First-principles data

We ran SevenNet-0 (machine-learned potential) on LaCuO (#129) and found that its volume is 20.2 Å³ per atom. We ran rev-vdW-DF2 on CdCo₃O₄ (#115) (remark: not the ground state) and found that its volume is 12.3 Å³ per atom. When CdLaAg2 (R-3m) is calculated with mBEEF, the volume is 23.9 Å³ per atom. When γ-TiCu (#129) (biaxial ε∥ = -2.4%, (100) plane) is calculated with EAM (force field), the volume is 14.8 Å³ per atom. Experiment gives unstrained TiCu (P4/nmm) a volume of 14.22 Å³/atom (diffraction). When GeSiC (#156) is calculated with PBEsol, the volume is 13.8 Å³ per atom. When InSeO₃F (#11) is calculated with r2SCAN+rVV10, the volume is 14.8 Å³ per atom. We ran MACE-MPA-0 (machine-learned potential) on HfZrMoNi (#99) and found that its volume is 17.6 Å³ per atom. We ran PBEsol+D3 on sulfur dioxide (#26) and found that its volume is 13.4 Å³ per atom. Measurements on SO2 (Aea2) find a volume of 18.45 Å³/atom (143 K, diffraction). When CaTiO3 (R-3) is calculated with PBEsol, the volume is 11.9 Å³ per atom. Measurements on CaTiO3 (Pnma) find a volume of 11.18 Å³/atom (298 K, diffraction). When RhSbO₄ (#65) is calculated with PBEsol, the volume is 11.1 Å³ per atom. When bismuth bromide (#12) (biaxial ε∥ = -0.5%, (001) plane) is calculated with r2SCAN+rVV10, the volume is 35.0 Å³ per atom. Experimentally, unstrained BiBr3 (C2/m) has a volume of 36.37 Å³/atom (diffraction). When Ta₂Mo₃Ni (#166) is calculated with PBEsol, the volume is 15.5 Å³ per atom. When Ca₂RhPdGa (#44) is calculated with HISS, the volume is 21.3 Å³ per atom. When In4NAs3 (P3m1) (at 1.5 GPa) is calculated with TM, the volume is 24.1 Å³ per atom. When L12 MnNi₃ (#221) (uniaxially strained by +1% along [110]) is calculated with MEAM (force field), the volume is 11.3 Å³ per atom. In the lab, unstrained MnNi3 (Pm-3m) shows a volume of 11.60 Å³/atom (diffraction). When LiZnP (F-43m) (-3% biaxial strain in the (111) plane) is calculated with PBEsol, the volume is 14.4 Å³ per atom. When unstrained LiZnP (F-43m) is measured, the volume is 16.08 Å³/atom (diffraction). We ran HSE06 on Cr3Si-type Nb₃Rh (uniaxially strained by +1% along [110]) and found that its volume is 16.9 Å³ per atom. In the lab, unstrained Nb3Rh (Pm-3n) shows a volume of 16.73 Å³/atom (diffraction). We ran PET-OMAD-S (machine-learned potential) on α-boron (uniaxially strained by +1.5% along [11-20]) and found that its volume is 7.3 Å³ per atom. In experiments on unstrained B (R-3m), the volume is 7.32 Å³/atom (diffraction). When NbWSSe₃ (#156) (external pressure of 8 GPa) is calculated with r2SCAN+rVV10, the volume is 18.5 Å³ per atom. We ran PET-MAD-S 1.6 (machine-learned potential) on AlB2-type TiB2 (P6/mmm) (-1.2% biaxial strain in the (10-10) plane) and found that its volume is 8.3 Å³ per atom. As measured, unstrained TiB2 (P6/mmm) has a volume of 8.59 Å³/atom (diffraction). When Bi3SbSe2Te4 (R3m) is calculated with rVV10, the volume is 33.4 Å³ per atom. We ran r²SCAN on Ba₂RuInO₆ (#225) (biaxial ε∥ = +0.5%, (111) plane) (remark: not the ground state) and found that its volume is 14.0 Å³ per atom. When unstrained Ba2RuInO6 (P-3m1) is measured, the volume is 14.34 Å³/atom (diffraction). We ran PET-OMat-S (machine-learned potential) on W₂Co (#65) and found that its volume is 14.3 Å³ per atom. We ran r2SCAN+D4 on MgCdSeS (#25) (biaxial ε∥ = -1.5%, (001) plane) and found that its volume is 19.8 Å³ per atom. When YSc2InN4 (Pmm2) is calculated with optPBE-vdW, the volume is 12.8 Å³ per atom. When CaAl₂C₂ (#164) (external pressure of 2 GPa) is calculated with PBEsol, the volume is 12.7 Å³ per atom. We ran rVV10 on ZrRuCl₆ (#157) and found that its volume is 24.7 Å³ per atom. We ran HSE06 on Hf₃Ti₃Fe₄Ni₂ (#139) and found that its volume is 14.3 Å³ per atom. We ran HSE06 on MgGa₂Si₂ (#139) and found that its volume is 18.8 Å³ per atom. We ran optB88-vdW on TaGeSi (#15) and found that its volume is 16.0 Å³ per atom. We ran PET-MAD-S 1.6 (machine-learned potential) on Ba4Zn2BiAsSb2 (Pm) and found that its volume is 35.1 Å³ per atom. We ran vdW-DF3-opt2 on L12 Pt₃Sn (#221) and found that its volume is 16.4 Å³ per atom. When it is measured, the volume is 16.00 Å³/atom (diffraction).